First-principles data

Crystal & Symmetry & Functional & Remark & Formation enthalpy [eV/atom] & experimental value \\
\hline
Ca$_2$HgO$_2$Cl$_2$ & C2/m & MACE-MPA-0+D3(BJ) (machine-learned potential) & - & -2.26 & - \\
lanthanum cobalt germanide LaCoGe$_6$ & P4/mmm & r2SCAN+rVV10 & - & -0.11 & - \\
yttrium nickel aluminum germanide Y$_2$Ni$_4$AlGe$_3$ & P$\bar{4}$m2 & DFT-r2SCAN & - & -0.74 & - \\
Sc6SnGeN & F-43m & DFT-r2SCAN & doubtful: it includes the strain energy of another functional's geometry & -0.89 & - \\
Ni5Bi3In4 & P3m1 & DFT (LDA) & doubtful: it includes the strain energy of another functional's geometry & 0.18 & - \\
WTiMo2O8 & Cm & DFT-r2SCAN & - & -2.31 & - \\
Sc$_4$RhCu$_3$ intermetallic & P4/mmm & MACE-MPA-0 (machine-learned potential) & - & -0.47 & - \\
zirconium niobium cobalt silicide ZrNbCoSi$_2$ & I$\bar{4}$m2 & mBEEF & - & -0.45 & - \\
SrCu2Se4 & I41/a & DFT-PBEsol & - & -0.56 & - \\
Ni$_5$In$_2$Sn intermetallic & I4/mmm & RPA@r2SCAN & - & -0.08 & - \\
K$_2$Ag$_2$CuPdS$_4$ & Cm & DFT-PBEsol & - & -0.45 & - \\
MnFePtNi intermetallic & Imm2 & DFT-HSE06 & doubtful: it relaxed to a cell whose proportions differ from the given one's by over 8% & -0.38 & - \\
hafnium oxide Hf$_2$O$_3$ & C2/m & r2SCAN+D3(BJ) & - & -3.06 & - \\
IrGe & P63/mmc & DFT-PBEsol & - & -0.26 & IrGe (Pnma): formation enthalpy -66.21 kJ/mol (direct synthesis calorimetry) \\
WZr$_2$S$_2$Se$_4$ & P3m1 & rev-vdW-DF2 & - & -0.99 & - \\
hafnium tantalum tungsten nitride Hf$_3$Ta$_2$WN$_6$ & P3m1 & SOGGA & - & -1.40 & - \\